Simulation summary

compound	symmetry	experiment	method	atomic volume [Å^3/atom]
SmAg2In	Fm-3m	volume = 21.45 Å³/atom (diffraction)	r2SCAN	21.6
NaV₅S₈	Cm, no. 8	-	r2SCAN	17.9
ScMoO₄Cl	P4/nmm, no. 129	-	r2SCAN	17.8
Ca12AgZn6	Im-3	-	r2SCAN	30.3
TiCl₃	P3₁, no. 144	TiCl3 (R-3): volume = 24.04 Å³/atom (diffraction)	r2SCAN+U+rVV10	24.2
Mn₃Ni₃AsP₂	P6̄2m, no. 189	-	r2SCAN	12.6
RbYZnS₃	Cmcm, no. 63	-	r2SCAN+rVV10	25.2
In₄SnSe₇	Pc, no. 7	-	r2SCAN+rVV10	31.0
Ca₂HfNbAs₄	P2/m, no. 10	-	r2SCAN	22.0
CsNaMnBr4	P21/m	-	r2SCAN+U+rVV10	33.7
Sc3PtC	Imma	-	r2SCAN	17.4
ScTiZn₂	Fm3̄m, no. 225	-	r2SCAN	17.0